Calculated properties

According to DFT (r2SCAN), GeIn2Na2S6 in #9 has an average volume per atom of 25.8 Å³/atom. When it is measured, the volume is 25.07 Å³/atom (293 K, diffraction).